## Pb4SnTe5 in I4/mmm
HSE06 results
calculated energy gap: 0.84 eV
measured: Pb0.8Sn0.2Te (alloy, Fm-3m): band gap = 0.21 eV (300 K, p-type, electrolyte contact, near-surface region, capacitance-voltage extrapolation)

## AlAs, no spin
r²SCAN+rVV10 results
calculated energy gap: 1.75 eV
measured: AlAs (F-43m): band gap = 2.16 eV (298 K)

## cubic Sc2CdO4 in Fd-3m, No. 227
HSE06 results
calculated energy gap: 4.54 eV

## monoclinic CdMg2Te3 in Cc, No. 9
r²SCANh results
calculated energy gap: 2.89 eV

## monoclinic Fe15CrP64 in C2, No. 5
HSE06 results
calculated energy gap: 0.79 eV

## tetragonal TiNa2GeO5 in P4/nmm, No. 129
DD-r²SCANH with spin-orbit coupling results
calculated energy gap: 7.14 eV

## triclinic Ca12Ti11SiB24O72 in P-1, No. 2
HSE06 results
calculated energy gap: 4.94 eV

## tetragonal In3ZnBa in I4mm, No. 107
r²SCAN results
calculated energy gap: 0.00 eV

## tetragonal ordered CaZr0.75Ti0.25O3 in I4mm, No. 107
HSE06 results
calculated energy gap: 4.77 eV

## monoclinic GeSe3 in P2_1/m, No. 11
HSE06 results
calculated energy gap: 0.35 eV
measured: GeSe3 (amorphous): optical gap = 2.04 eV (film, evaporated, as-deposited, Tauc plot)

## tetragonal VBO4 in I-4, No. 82
HSE06 with spin-orbit coupling results
calculated energy gap: 4.49 eV

## cubic double perovskite WMgBa2O6
HSE06 results
calculated energy gap: 4.35 eV

## rhombohedral Zr7Sr2O16 in R-3, No. 148, start: r²SCAN
GW (G0W0 from r²SCAN) results
calculated energy gap: 6.13 eV

## rhombohedral Zr16ScY15O56 in R-3m, No. 166
HSE06 results
calculated energy gap: 4.35 eV

## tetragonal MgLi2GeTe4 in I-4, No. 82
HSE06 results
calculated energy gap: 1.88 eV

## tetragonal WCaO4
DD-r²SCANH with spin-orbit coupling results
calculated energy gap: 7.17 eV

## rhombohedral Bi6TeO12 in R-3, No. 148
r²SCAN results
calculated energy gap: 2.90 eV

## MoO(SO4) in P-1
HSE06 results
calculated energy gap: 2.16 eV

## orthorhombic Ru2MgP in Cmcm, No. 63
r²SCAN results
calculated energy gap: 0.00 eV

## tetragonal ordered Mg0.8Zn0.2O in I4/m, No. 87
HSE06 results
calculated energy gap: 5.27 eV

## Ag4Zn7In4SnTe16 in P1, no spin
HSEsol results
calculated energy gap: 0.79 eV

## monoclinic GaAgSeS in Cc, No. 9
r²SCANh results
calculated energy gap: 1.84 eV
measured: GaAgSeS (alloy, I-42d): band gap = 2.33 eV (nanostructure, UV-vis absorption edge extrapolation)

## Y12Si5S28 in P1, start: r²SCAN
GW (G0W0 from r²SCAN) results
calculated energy gap: 3.06 eV
measured: Y6Si2.5S14 (alloy, hexagonal, P63): band gap = 2.4 eV

## beta'-Mo9O26
HSE06 results
calculated energy gap: 0.12 eV